First-principles data

formula	space group	case	observed	theory	remark	result
InGa2AlO6	Cm, no. 8	(001)-plane biaxial strain: +1.6%	-	DFT-PBEsol	-	electron effective mass m* 0.25 mₑ
GaSe	-	2D form	-	DFT-r2SCAN	-	electron affinity χ 3.58 eV
A7 Sb	-	(0001)-plane biaxial strain: -1%	unstrained Sb (amorphous): band gap = 0.1 eV	PBE+D3(BJ)	-	calculated E_g 0.00 eV
Se	C2/m, no. 12	at 0.5 gigapascals	Se (phase not stated) at ambient pressure: density = 4.79 g/cm³ (given as specific gravity)	DFT-r2SCAN	-	unit-cell edge length a 6.904 Å; b-axis lattice constant 3.804 Å; lattice parameter c 5.193 Å; ρ_calc 5.774 g/cm3; mean nearest-neighbour distance 2.639 Å; shortest Se–neighbor distance in the first coordination shell 2.614 Å
Nb5Al2C3	R-3m, no. 166	(0001)-plane biaxial strain: +2.25%	-	SCAN	-	mean atomic volume 14.3 A^3/atom
Ti2AlRuO6	R3	-	-	DFT-PBE	-	ρ_calc 5.225 g/cm3; mean nearest-neighbour distance 1.936 Å; unit-cell edge length a 4.998 Å; lattice parameter c 14.10 Å; average Ti-site bond length (6 nearest neighbors) 2.035 Å
In4GaAl2P7	R3m, no. 160	-	-	DFT (LDA)	-	calculated E_g (direct) 0.841 eV
Ga2BP3	Imm2, no. 44	at 20 gigapascals	-	DFT-r2SCAN	-	longest center-to-vertex distance in the B coordination polyhedron 1.985 Å; volumetric change -13.19 %
ordered Si0.5Ge0.5	P-6m2, no. 187	(10-10)-plane biaxial strain: +1.6%	-	Tersoff (force field)	-	mean atomic volume 21.8 A^3/atom
CoCu	P4/nmm, no. 129	-	-	AM05	-	magnetic moment per atom 0.76 Bohr magnetons per atom
MnFe2Ni9	P-3m1, no. 164	-	-	SevenNet-0 (machine-learned potential)	-	lowest q = 0 optical phonon frequency ν_opt (minus sign if imaginary) 107.8 cm⁻¹
LiZr2NiIn	Cmmm, no. 65	-	-	DFT-PBE	-	mean atomic volume 18.5 A^3/atom
ZnTiSn	P63/mmc, no. 194	-	-	PET-OMat-S (machine-learned potential)	-	mean atomic volume 18.1 A^3/atom
PbHgSSe	P-6m2, no. 187	-	-	PET-OMAD-S (machine-learned potential)	doubtful: it includes the strain energy of another functional's geometry	E_form -0.14 eV/atom
HfC	Fm-3m, no. 225	in the NbC lattice	unstrained HfC (B1 NaCl, Fm-3m): bulk modulus = 242 GPa (298 K)	MACE-MPA-0 (machine-learned potential)	-	bulk modulus B_0 383 GPa
Ge2O3H2	R-3	-	-	DFT-r2SCAN	-	calculated E_g (direct) 5.239 eV
LaGaAl2O6	R3	-	-	DFT-HSE06	-	calculated E_g (direct) 5.499 eV
CuSbF4	Cmmm, no. 65	at 12 gigapascals	-	DFT-PBEsol	-	mean atomic volume 12.9 A^3/atom
Pt2MnGa	Fm-3m, no. 225	-	-	MS2	-	magnetic moment per atom 1.06 Bohr magnetons per atom
V2W2CN3	Pmm2, no. 25	(001)-plane biaxial strain: -1%	-	MACE-MPA-0 (machine-learned potential)	-	mean atomic volume 9.4 A^3/atom
TiVO4	Cmmm, no. 65	-	-	DFT-PBE	-	mean atomic volume 10.4 A^3/atom
γ-Si3N4	-	-	formation enthalpy = -1.149 eV/atom (powder, oxide melt drop solution calorimetry)	r²SCAN+D4	-	E_form -1.25 eV/atom
ZnSiO3	Ibam, no. 72	-	-	DFT-PBEsol	-	directionally averaged hole effective mass (harmonic mean) 1.633 mₑ
GeBi2S4	R-3m, no. 166	-	-	rev-vdW-DF2	-	mean atomic volume 23.3 A^3/atom